First-principles data

[optB88-vdW] C in Fd-3m (remark: without LO-TO splitting): maximum zone-center phonon frequency (no LO-TO splitting) = 1283 cm⁻¹ [experiment: highest zone-centre phonon = 1332 cm⁻¹ (diamond, single crystal, T2g, Raman)]
[MACE-MPA-0 (machine-learned potential)] MgHgZnTe3 in P3m1 (remark: without LO-TO splitting): maximum zone-center phonon frequency (no LO-TO splitting) = 246 cm⁻¹
[PET-OMat-S (machine-learned potential)] Ga2NP in P3m1 (remark: without LO-TO splitting): maximum zone-center phonon frequency (no LO-TO splitting) = 532 cm⁻¹
[PBE] pyrargyrite (Ag3SbS3), at 0.5 GPa (remark: without LO-TO splitting): maximum zone-center phonon frequency (no LO-TO splitting) = 323 cm⁻¹ [experiment: Ag3SbS3 (R3c) at ambient pressure: highest zone-centre phonon = 322 cm⁻¹ (powder, 77 K, infrared absorption)]